Simulation summary

(10-10) TaBaS3 surface (P6_3/mmc), 12.0 Å thick film by PBE => calculated band gap 0.00 eV
Sn2S3Se (Ima2), Bi substituting for Sn (next to 4 S and 2 Se), 1 in 8 by RPBE (remark: doubtful: it includes the strain energy of another functional's geometry) => substitutional energy 0.85 eV
(11-20) rhombohedral Bi surface, 13.7 Å thick film by PET-OMat-S (machine-learned potential) => γ_surf 0.38 J/m2 [experimental value: Bi (phase not stated): mean surface energy 0.521 J/m² (512 K, in vacuum or argon)]
SnZrGe4Si2O16 (Cm) by MACE-MPA-0+D3(BJ) (machine-learned potential) => formation energy per atom -2.27 eV/atom
(10-10) Zr2CN surface (P-3m1), 5.6 Å thick film by PBE => mean density of states in a window of roughly ±0.2 eV centred on E_F 0.816 states/eV per atom
VTiHf2N4 (Cmmm) by PBEsol => formation energy per atom -1.73 eV/atom
SnHgN2 (P3m1) by PBEsol => formation energy per atom 0.60 eV/atom
RhGe (Pnma) by LDA (remark: doubtful: it includes the strain energy of another functional's geometry) => formation energy per atom -0.51 eV/atom [experimental value: formation enthalpy -110 kJ/mol (by direct synthesis calorimetry)]
PbAlGeH (P3m1) by r2SCAN (remark: doubtful: two programs disagree under PBEsol) => unit-cell edge length c 5.074 Å
Ni7Pt (C2/m) by AM05 => mean density of states in a window of roughly ±0.4 eV centred on E_F 1.526 states/eV per atom, spin polarisation near the Fermi level -59.79 %, maximum atom-resolved spin moment 0.696 Bohr magnetons
ordered W0.5Mo0.5Se2 (P-6m2), neutral antisite Se on the Mo sublattice, 24-atom simulation cell by HSE03 (remark: doubtful) => total spin moment m_s of the cell 0.500 Bohr magnetons, maximum atom-resolved spin moment 0.508 Bohr magnetons
CdBe5O6 (Cm), neutral Be vacancy (site 1 of 5), 36-atom simulation cell by LDA => total spin moment m_s of the cell 2 Bohr magnetons, maximum atom-resolved spin moment 0.266 Bohr magnetons
WNbTaSi6 (P2), Ga incorporated on the Si sublattice (next to 1 Nb, 9 Si, 1 Ta and 3 W), 1-in-24 replacement by MACE-MPA-0 (machine-learned potential) => substitutional energy 0.69 eV
LiGaSe2, (11-20) film, about 8 Å thick (on the ordered crystal's own axes) by PBEsol => electron affinity (EA) 4.48 eV
ordered Sn0.25Si0.25Ge0.5 (R3m), Bi incorporated on the Sn sublattice, with 25% bismuth by PBE => calculated energy gap between occupied and unoccupied states 0.000 eV
θ-Al2Cu (I4/mcm) by MACE-MPA-0 (machine-learned potential) => volume per atom 14.9 A^3/atom [experimental value: volume 14.96 Å³/atom (diffraction)]